Computed values

Calculations on AlBN₂ in Cm (+1% biaxial strain in the (001) plane) with DFT-PBE yield a lattice constant a of 11.51 Å, a lattice constant b of 2.702 Å, a lattice constant c of 4.894 Å, a density of 3.038 g/cm³, a mean distance to the nearest neighbour of 1.596 Å and a shortest distance from Al to its first shell of neighbours of 1.868 Å.
Calculations on SnGeSi₂O₈ in C2 with DFT-PBEsol yield a lattice constant a of 7.105 Å, a lattice constant b of 7.095 Å, a lattice constant c of 7.241 Å, a density of 3.417 g/cm³, a mean distance to the nearest neighbour of 1.677 Å and a β of the conventional cell of 90.09 °.
With DFT-PBE, we obtain for HfZrGeSiO₈ in I4̄ a lattice constant a of 4.837 Å, a lattice constant c of 10.63 Å, a density of 6.654 g/cm³, a mean distance to the nearest neighbour of 1.800 Å, a shortest distance from O to its first shell of neighbours of 1.674 Å and a longest distance from O to its first shell of neighbours of 1.786 Å.
Calculations on MnP-type PdSi in Pnma with DFT-PBEsol yield a lattice constant a of 5.551 Å, a lattice constant b of 3.456 Å, a lattice constant c of 6.084 Å, a density of 7.653 g/cm³, a mean distance to the nearest neighbour of 2.432 Å and a shortest distance from Pd to its first shell of neighbours of 2.432 Å. When PdSi (Pnma) is measured, a = 5.599, b = 3.381, c = 6.133 Å (diffraction, on the paper's own axes) and the density is 7.693 g/cm³ (MnP type, X-ray density).
Calculations on Sc₅AlN₆ in C2/m with DFT-PBE yield a lattice constant a of 13.76 Å, a lattice constant b of 3.152 Å, a lattice constant c of 6.295 Å, a density of 4.196 g/cm³, a mean distance to the nearest neighbour of 2.194 Å and a β of the conventional cell of 103.2 °.
Calculations on Ta₃Co₃Ge₂Si in P6̄ with DFT-PBEsol yield a lattice constant a of 6.202 Å, a lattice constant c of 3.666 Å, a density of 12.14 g/cm³ and a mean distance to the nearest neighbour of 2.429 Å.
Calculations on ordered Sn₀.₂₅Si₀.₂₅Ge₀.₅ in R3m with DFT (LDA) yield a lattice constant a of 4.087 Å, a lattice constant c of 40.18 Å, a density of 5.007 g/cm³, a mean distance to the nearest neighbour of 2.458 Å, a shortest distance from Ge to its first shell of neighbours of 2.373 Å and a longest distance from Ge to its first shell of neighbours of 2.625 Å.
Calculations on Au2In in Amm2 (-3% biaxial strain in the (001) plane) with DFT-PBE yield a lattice constant a of 4.264 Å, a lattice constant b of 3.246 Å, a lattice constant c of 17.42 Å, a density of 14.01 g/cm³, a mean distance to the nearest neighbour of 2.842 Å and a shortest distance from Au to its first shell of neighbours of 2.796 Å.
Calculations on LiSbO2 in P4mm with rev-vdW-DF2 yield a lattice constant a of 3.794 Å, a density of 4.566 g/cm³, a mean distance to the nearest neighbour of 1.997 Å, a shortest distance from Sb to its first shell of neighbours of 2.108 Å and a longest distance from Sb to its first shell of neighbours of 2.108 Å.
With DFT-r2SCAN, we obtain for Ag₃Cu₃Sn₂ in Pm (+1% uniaxial strain along [001]) a lattice constant a of 4.845 Å, a lattice constant b of 4.523 Å, a lattice constant c of 6.047 Å, a density of 9.420 g/cm³, a mean distance to the nearest neighbour of 2.733 Å and a shortest distance from Sn to its first shell of neighbours of 2.693 Å.
Calculations on BaSi₆ in Cmcm with DFT (LDA) yield a lattice constant a of 4.453 Å, a lattice constant b of 10.29 Å, a lattice constant c of 11.82 Å, a density of 3.752 g/cm³ and a mean distance to the nearest neighbour of 2.498 Å. When it is measured, a = 4.479, b = 10.368, c = 11.963 Å (293 K, diffraction, on the paper's own axes).
Calculations on alpha-AlF3 in R-3c with DFT-PBEsol yield a lattice constant a of 4.946 Å, a lattice constant c of 12.51 Å, a density of 3.157 g/cm³ and a mean distance to the nearest neighbour of 1.808 Å. Measurements on it find a = 4.92 Å (hexagonal) and a density of 3.1 g/cm³ (trigonal).
With DFT-PBEsol, we obtain for InGaNSb in P3m1 (-2% biaxial strain in the (0001) plane) a lattice constant a of 3.793 Å, a lattice constant c of 6.718 Å, a density of 6.354 g/cm³, a mean distance to the nearest neighbour of 2.171 Å, a shortest distance from Sb to its first shell of neighbours of 2.570 Å and a longest distance from Sb to its first shell of neighbours of 2.892 Å.
With DFT-PBEsol, we obtain for TaNbCo6 in P-6m2 (-2.4% biaxial strain in the (0001) plane) a lattice constant a of 4.986 Å, a lattice constant c of 4.166 Å, a density of 11.62 g/cm³, a mean distance to the nearest neighbour of 2.409 Å, a shortest distance from Nb to its first shell of neighbours of 2.494 Å and a longest distance from Nb to its first shell of neighbours of 2.569 Å.
With DFT-PBEsol, we obtain for tetragonal perovskite SrRuO₃ in I4/mcm a lattice constant a of 5.483 Å, a lattice constant c of 7.912 Å, a density of 6.610 g/cm³, a mean distance to the nearest neighbour of 2.085 Å, a shortest distance from Sr to its first shell of neighbours of 2.526 Å and a longest distance from Sr to its first shell of neighbours of 3.038 Å. When SrRuO3 (orthorhombic, Pnma) is measured, the density is 6.484 g/cm³.
Calculations on cubic Mg₂Sn (at 6 GPa) with DFT-r2SCAN yield a lattice constant a of 6.521 Å, a density of 4.008 g/cm³, a mean distance to the nearest neighbour of 2.824 Å, a shortest distance from Mg to its first shell of neighbours of 2.824 Å, a longest distance from Mg to its first shell of neighbours of 2.824 Å and a change in volume of -9.867 %. As measured, Mg2Sn (Fm-3m) at ambient pressure has a density of 3.6 g/cm³ (300 K). As measured, Mg2Sn (antifluorite, Fm-3m) at ambient pressure has a = 6.765 Å (298 K).
Calculations on Hf₂ZrN₂ in R3̄m (+1.2% biaxial strain in the (10-10) plane) with DFT-PBE yield a lattice constant a of 3.233 Å, a lattice constant c of 23.68 Å, a density of 10.96 g/cm³, a mean distance to the nearest neighbour of 2.264 Å, a shortest distance from Zr to its first shell of neighbours of 2.308 Å and a longest distance from Zr to its first shell of neighbours of 2.325 Å.
Calculations on BaAg₂As₂ in I4/mmm with DFT-PBEsol yield a lattice constant a of 4.487 Å, a lattice constant c of 11.25 Å, a density of 7.374 g/cm³, a mean distance to the nearest neighbour of 2.821 Å, a shortest distance from As to its first shell of neighbours of 2.638 Å and a longest distance from As to its first shell of neighbours of 2.695 Å. When it is measured, a = 4.603, c = 10.867 Å (295 K, diffraction).
With rev-vdW-DF2, we obtain for Ge₂As₂Te₅ in P3̄m1 a lattice constant a of 4.150 Å, a lattice constant c of 16.65 Å, a density of 6.240 g/cm³, a mean distance to the nearest neighbour of 2.916 Å, a shortest distance from Ge to its first shell of neighbours of 2.958 Å and a longest distance from Ge to its first shell of neighbours of 2.982 Å. In experiments on Ge2As2Te5 (P-3m1), a = 4.084, c = 17.01 Å (trigonal) and the density is 6.3 g/cm³ (trigonal, X-ray density).
Calculations on CdNi₂O₄ in Fd3̄m with DFT-PBEsol yield a lattice constant a of 8.447 Å, a density of 6.476 g/cm³, a mean distance to the nearest neighbour of 1.977 Å, a shortest distance from O to its first shell of neighbours of 1.950 Å and a longest distance from O to its first shell of neighbours of 2.137 Å.
Calculations on ScTaO₄ in Cmc2₁ (+3% uniaxial strain along [010]) with DFT-r2SCAN yield a lattice constant a of 3.687 Å, a lattice constant b of 16.11 Å, a lattice constant c of 5.191 Å, a density of 6.245 g/cm³, a mean distance to the nearest neighbour of 1.953 Å and a shortest distance from Sc to its first shell of neighbours of 2.065 Å.
Calculations on Se in C2/m with PBE+D3(BJ) yield a lattice constant a of 6.728 Å, a lattice constant b of 3.790 Å, a lattice constant c of 5.166 Å, a density of 5.974 g/cm³, a mean distance to the nearest neighbour of 2.665 Å and a β of the conventional cell of 91.26 °. Experiment gives Se (grey, P3121) a density of 4.8 g/cm³ (298 K).
With DFT-PBE, we obtain for CuSbTe₂ in R3m (remark: doubtful) a lattice constant a of 4.429 Å and a lattice constant c of 23.06 Å.
With DFT-PBEsol, we obtain for D022 NbAl₃ (+2.25% biaxial strain in the (001) plane) a lattice constant a of 3.912 Å, a lattice constant c of 8.502 Å, a density of 4.438 g/cm³, a mean distance to the nearest neighbour of 2.766 Å, a shortest distance from Al to its first shell of neighbours of 2.766 Å and a longest distance from Al to its first shell of neighbours of 2.888 Å. When unstrained NbAl3 (DO22, I4/mmm) is measured, the density is 4.5 g/cm³ (approximate). When unstrained NbAl3 (D0_22, I4/mmm) is measured, a = 3.841, c = 8.609 Å.
Calculations on Lu in P63/mmc with DFT-PBEsol yield a lattice constant a of 3.448 Å, a lattice constant c of 5.346 Å, a density of 10.56 g/cm³ and a mean distance to the nearest neighbour of 3.333 Å. When it is measured, a = 3.51 Å (hexagonal) and the density is 9.841 g/cm³ (hexagonal).
With DFT-r2SCAN, we obtain for ordered W₀.₂₅Mo₀.₇₅N in C2/m (-3% uniaxial strain along [010]) a lattice constant a of 12.48 Å, a lattice constant b of 2.768 Å, a lattice constant c of 4.989 Å, a density of 11.07 g/cm³, a mean distance to the nearest neighbour of 2.157 Å and a shortest distance from N to its first shell of neighbours of 2.147 Å.
With DFT-PBE, we obtain for L12 PdCu3 in Pm-3m a lattice constant a of 3.722 Å, a density of 9.565 g/cm³ and a mean distance to the nearest neighbour of 2.632 Å. Experiment gives it a = 3.662 Å (α', ordered Cu3Au type).
Calculations on Pb₇S₄Se₃ in R3̄m (+2.25% uniaxial strain along [0001]) with DFT-PBE yield a lattice constant a of 4.279 Å, a lattice constant c of 75.60 Å, a density of 7.544 g/cm³, a mean distance to the nearest neighbour of 3.045 Å, a shortest distance from S to its first shell of neighbours of 3.022 Å and a longest distance from S to its first shell of neighbours of 3.026 Å.
With DFT-PBEsol, we obtain for K₅SnAs₃ in P2₁/c (+0.5% biaxial strain in the (001) plane) a lattice constant a of 9.253 Å, a lattice constant b of 8.298 Å, a lattice constant c of 17.70 Å, a density of 3.086 g/cm³, a mean distance to the nearest neighbour of 3.023 Å and a shortest distance from As to its first shell of neighbours of 2.635 Å. Experimentally, K5SnAs3 (P21/c) has a = 9.219 Å (single crystal, 293 K, single-crystal X-ray diffraction, on the paper's own axes).
Calculations on ordered Sn₀.₄Si₀.₆ in Cm (+2% biaxial strain in the (001) plane) with DFT-r2SCAN yield a lattice constant a of 14.00 Å, a lattice constant b of 4.225 Å, a lattice constant c of 10.22 Å, a density of 4.094 g/cm³, a mean distance to the nearest neighbour of 2.506 Å and a shortest distance from Si to its first shell of neighbours of 2.398 Å.
With DFT-PBEsol, we obtain for TaMo in Cmmm a lattice constant a of 3.199 Å, a lattice constant b of 4.606 Å, a lattice constant c of 4.443 Å, a density of 14.05 g/cm³ and a mean distance to the nearest neighbour of 2.737 Å.
Calculations on ordered PbS₀.₁₂₅Se₀.₈₇₅ in Amm2 (-1% uniaxial strain along [100]) with rev-vdW-DF2 yield a lattice constant a of 12.20 Å, a lattice constant b of 8.685 Å, a lattice constant c of 8.689 Å, a density of 8.088 g/cm³, a mean distance to the nearest neighbour of 3.028 Å and a shortest distance from S to its first shell of neighbours of 2.979 Å.